Simulation summary

Q: What does PBEsol, Reuss's bound at 300 K give for ThOsBN (P4/nmm)?
A: The B_R (300 K, PBEsol) is 236 GPa.

Q: What does r²SCAN give for FeH (F-43m, no. 216)?
A: The largest atom-resolved magnetic moment is 2.38 Bohr magnetons, the volume magnetization μ_0M is 2.04 T, the absolute value of the spin polarization at E_F is 56 % and the ferromagnetic stabilization energy relative to the lowest competing magnetic order is 63 meV per magnetic atom.
Experimentally, FeH (P63/mmc) has an ordered moment of 2.2 μB (powder, for Fe). Experimentally, FeH (ε' (double hcp), P63/mmc) has a saturation moment per atom of 1.1 μB (0 K, approximate, x about 1).